Task: estimate the HSEsol result for rhombohedral Ge1 Sb2 Se4 in No. 160 (remark: doubtful: the step to a band edge, which was taken from another method's bands, may not hold here).
Answer: calculated smallest direct gap 0.156 eV

Task: estimate the PBE result for cubic potassium hexachlorotungstate(IV) (K2WCl6) in No. 225 (under an applied pressure of 1 GPa).
Answer: density of states at the Fermi level 1.387 states/eV per atom

Task: estimate the r2SCAN result for orthorhombic Co1 Ir1 Ru1 Ta1 in No. 47 ((100) plane strained biaxially by -1.5%).
Answer: longest distance from Ir to its first shell of neighbours 2.696 Å and strain normal to the (100) plane 1.634 %

As measured, GeO2 (P42/mnm) has a volume of 9.26 Å³/atom (diffraction).
Q: What does MACE-MPA-0+D3(BJ) (machine-learned potential) give for rutile germanium oxide in No. 136?
A: The volume is 10 Å³/atom.

Q: What does PBEsol give for orthorhombic Nb1 Ru1 in No. 65?
A: The density of states within about 0.2 eV of the Fermi level is 1.216 states/eV per atom, the mean Fermi velocity is 4.494 10⁵ m/s and the energy relative to the P4/mmm structure is 118.7 meV/atom.

Task: estimate the PBE result for monoclinic Hf1 O8 Si3 in No. 12 (in the unit cell of GeSi3O8).
Answer: electron effective mass 0.88 m_e

Task: estimate the LDA result for tetragonal lanthanum aluminum germanide (LaAlGe) in No. 109.
Answer: formation energy -0.8 eV/atom

When NaNO3 (R-3c) is measured, the highest zone-centre phonon is 1384 cm⁻¹ (powder, film, micro-Raman).
Q: What does PBE+D3 give for nitratine (sodium nitrate) in No. 167 ((0001) plane strained biaxially by -2%) (remark: without LO-TO splitting)?
A: The highest zone-center phonon is 1350 cm-1.

Q: What does PBE+D3(BJ) give for In2GaAlN4 in R3m?
A: The volume is 13 Å³/atom.

Task: estimate the GFN1-xTB (tight binding) result for hexagonal ordered Mo0.75W0.25S2 in No. 187 (remark: doubtful: it relaxed to a cell whose proportions differ from the given one's by over 8%).
Answer: bulk modulus 56 GPa

Q: What does PET-OMat-S (machine-learned potential) give for Ta3V3Sb2 in Pmm2?
A: The lowest optical phonon at the zone centre (negative if imaginary) is 86.09 cm⁻¹.

Q: What does PBEsol give for orthorhombic Al2 Ta1 Ti1 in No. 47?
A: The density of states within about 0.2 eV of the Fermi level is 0.633 states/eV per atom, the mean Fermi velocity is 4.117 10⁵ m/s, the shear modulus (Hill average) is 72.12 GPa, the Young's modulus (Hill average) is 185.2 GPa, the Drude plasma energy (mean over directions) is 5.116 eV and the resistivity times mean free path, ρλ (mean over directions) is 9.961 10⁻¹⁶ Ω m².

Task: estimate the PW91 result for rhombohedral Cd1 Mg1 O6 Sn2 in No. 146.
Answer: hole mass (harmonic mean over directions) 2.360 m_e

Q: What does rev-vdW-DF2 give for monoclinic ordered Si0.375Ge0.625 in No. 6 (remark: doubtful: it includes the strain energy of another functional's geometry)?
A: The formation energy is 0.0 eV/atom.

Task: estimate the LDA result for trigonal ordered TaTe1.5Se0.5 in No. 156.
Answer: volume 24 Å³/atom

Q: What does PBE give for Zr2NTe in Pmm2 (-1.5% biaxial strain in the (100) plane)?
A: The volume is 18 Å³/atom.